[HSEsol] Sc3Ru2Pt (#164): D(E) averaged from about 0.4 eV below to about 0.4 eV above E_F = 0.333 states/eV per atom
[DFT-PBEsol] TiWAlC (#187), neutral aluminum monovacancy (next to 6 Al and 6 W), 32-atom cell, from the pure elements: E_form = 2.29 eV
[r2SCAN+SOC] Nb2MoRu (P4/mmm): D(E) averaged from about 0.4 eV below to about 0.4 eV above E_F = 0.485 states/eV per atom
[PBEsol+DMFT] LaPd3S4 (#223), neutral sulfur antisite on the palladium site, 32-atom cell: highest long-lived on-site d-electron moment in the paramagnetic (PM) phase = 0.082 Bohr magnetons, max. d-shell μ_inst = 0.834 Bohr magnetons
[DFT-HSE06] AgCNS (C2/c), Te substituting for S, 1 in 8: calculated largest eigenvalue gap in the neighborhood of the Fermi level = 3.334 eV, calculated energy separation between the highest filled and lowest empty states = 3.334 eV; vs experiment: AgCNS (C2/c): band gap = 3.4 eV (powder, nanostructure, diffuse reflectance)
[DFT-r2SCAN] Ba2TiSnO6 (#38), strontium substitutional on barium, 1 in 6: substitution energy E_sub = 0.00 eV
[DFT-HSE06] TaNb10(001) surface (#12), 14.1 Å film: D(E) averaged from about 0.2 eV below to about 0.2 eV above E_F = 0.864 states/eV per atom
[DFT-HSE06] Al3N2P (#119), selenium substitutional on phosphorus, 1 in 9: calculated largest eigenvalue gap in the neighborhood of the Fermi level = 0.707 eV, calculated energy separation between the highest filled and lowest empty states = 0.000 eV
[BLYP] Ru2Co(11-20) surface (#187), 6.6 Å film (remark: doubtful: it includes the strain energy of another functional's geometry): surface energy = 2.35 J/m^2
[DFT-r2SCAN] Ac2NOCl (#156), neutral nitrogen monovacancy, 30-atom cell: net μ_spin per cell = 1 Bohr magnetons, maximum atom-resolved spin moment = 0.035 Bohr magnetons
[r2SCAN+SOC] Sn3Ge4Si5 (#6), carbon substitutional on germanium (next to 2 Ge and 2 Si), 1 in 8 (remark: doubtful: it includes the strain energy of another functional's geometry): substitution energy E_sub = 2.94 eV
[DFT-r2SCAN] Ti2NbRh3 (P4/mmm): unit-cell parameter a = 2.942 Å, unit cell dimension c = 10.42 Å, crystal density = 9.158 g/cm³, mean NN distance = 2.658 Å, shortest interatomic distance = 2.603 Å
[PBEsol+DMFT] Rb3RhF6 (#2): highest long-lived on-site d-electron moment in the paramagnetic (PM) phase = 0.000 Bohr magnetons, max. d-shell μ_inst = 0.792 Bohr magnetons
[BEEF-vdW] CaZnGe (#189) (remark: doubtful: it includes the strain energy of another functional's geometry): ΔE_f = -0.47 eV atom⁻¹
[DFT-r2SCAN] RbPbTlBr6(11-20) surface (#149), 7.5 Å film: surface energy = 0.07 J/m^2
[AM05] Ge3SiC (#12): D(E) averaged from about 0.4 eV below to about 0.4 eV above E_F = 0.091 states/eV per atom
[DFT-r2SCAN] UIrSi3 (#107), platinum substitutional on iridium, 1 in 5 (remark: doubtful): substitution energy E_sub = 0.22 eV
[DFT-r2SCAN] In8N7As (#6), neutral indium monovacancy (site 8 of 8), 32-atom cell: avg. 1NN radial relaxation around the defect (+ outward, − inward) = -0.293 Å, largest host-atom relaxation distance = 2.230 Å
[PET-MAD-S 1.6 (machine-learned potential)] Na4CdAs2 (R-3m), (11-20) surface, 5.1 Å film: surface energy = 0.35 J/m^2
[DFT-PBEsol] Fe3Co2Si3 (#65): D(E) averaged from about 0.4 eV below to about 0.4 eV above E_F = 0.665 states/eV per atom, spin polarization P close to the Fermi level = 4.93 %, maximum atom-resolved spin moment = 2.639 Bohr magnetons, magneto-crystalline anisotropy energy per atom (positive values indicate an easy axis) = 0.046 meV/atom, MAE per unit volume (positive for easy-axis anisotropy) = 0.701 MJ/m³, orbital moment m_orb of the most strongly magnetic element = 0.022 Bohr magnetons
[DFT-HSE06] Cs2LiAlH6 (#225): volume per atom = 15.0 A^3/atom
[DFT-PBEsol] ZrTa2Al4 (#139), neutral aluminum antisite on the zirconium site, 28-atom cell, from the pure elements: E_form = 2.87 eV
[SG4] cubic TiS2 (#227): longitudinal sound speed in the polycrystalline material = 5.279 km/s, speed of sound (shear waves, polycrystal) = 3.075 km/s, elastic Debye temperature θ_D = 384.9 K; vs experiment: TiS2 (P-3m1): Debye temperature = 234 K (calorimetric, from T^3 term, counting one atom per mole, low-temperature heat capacity)
[DFT-HSE06] ScGaIn6Al2N10 (#5): calculated bandgap = 1.57 eV
[DFT-r2SCAN] Ag2In2S3Te (#5), phosphorus substitutional on sulfur (site 2 of 2), 1 in 12: net μ_spin per cell = 1 Bohr magnetons, maximum atom-resolved spin moment = 0.284 Bohr magnetons
[DFT-PBEsol] Lu2MnSe4 (#141): calculated largest eigenvalue gap in the neighborhood of the Fermi level = 0.440 eV, calculated energy separation between the highest filled and lowest empty states = 0.440 eV
[DFT-PBEsol] LaAuN (P4/nmm), (100) surface, 5.5 Å film: surface energy = 1.49 J/m^2
[DFT-HSE06] Ce4Cu3PtIn2 (#38): calculated bandgap = 0.00 eV
[DFT-PBEsol] BaThP2O8 (#15), neutral phosphorus monovacancy, 48-atom cell, from the pure elements (remark: doubtful: the cell isn't fully relaxed): E_form = 11.95 eV
[DFT-r2SCAN] Y2ScCu3 (#123), neutral scandium monovacancy, 24-atom cell: avg. 1NN radial relaxation around the defect (+ outward, − inward) = 0.269 Å, largest host-atom relaxation distance = 0.471 Å
[HISS+SOC] Na2TlAs(010) surface (#11), 11.3 Å film: calculated lowest direct bandgap = 1.175 eV
[PET-OMat-S+D3(BJ) (machine-learned potential)] SiSe2 (P-4m2), sheet, 2 layers: cleaving energy = 0.32 J/m^2